According to PBEsol0, tetragonal PTO (P4mm) has a theoretical smallest valence-to-conduction band gap at the same k-point of 4.396 eV.

According to DFT-HSE06, a free-standing 2D crystal of scandium(III) telluride has an ionization potential (IP) of 5.8 eV.

At the rigid-ion Morse (force field) level, MgZnSi2O6 (R3) (+1.5% biaxial strain in the (10-10) plane) shows an average volume per atom of 9 Å³ per atom.

According to revTPSS, Hf₄CN₃ (Cmmm) (using the Ti₄CN₃ cell parameters) has a D(E) averaged from about 0.2 eV below to about 0.2 eV above EF of 0.209 states/eV per atom.

At the HSE06@PBE level, the magnesium zinc oxide MgZnO₂ (Cmmm) ((001) biaxial strain, ε = -1.6%) shows a theoretical VBM–CBM gap of 3.6 eV. In experiments on MgZnO2 (alloy, P63mc), the band gap is 4.5 eV (film).

At the DFT (LDA) level, chalcopyrite magnesium silicon nitride ((001) biaxial strain, ε = -2.4%) shows an E_strain of 6.798 meV atom⁻¹ and a mean biaxial stress (tension positive) of -4.486 GPa.

According to DFT-r2SCAN, ZrWN2 (P4/mmm) has a D(E) averaged from about 0.2 eV below to about 0.2 eV above EF of 0.489 states/eV per atom and a mean Fermi speed of 6.197 10⁵ m/s.

According to DFT-PBE, Ge₂Bi₂Te₅ (Cm) ((100) biaxial strain, ε = -2%) has an average volume per atom of 33 Å³ per atom.